compound, symmetry, system, theory, volume [Å³ per atom], experiment
MnRuCo2Pt2Ni2, P4/mmm, -, DFT (r2SCAN), 12.8, -
ThIrCd, "P-62m, #189", -, DFT (r2SCAN), 22.4, -
ZrNb4C2N3, "R3m, #160", "(0001) biaxial strain, ε = +1.6%", DFT-PBEsol, 11.2, -
Y2O3, R3m, -, DFT-PBEsol, 14.9, Y2O3 (Ia-3): volume = 14.87 Å³/atom (diffraction)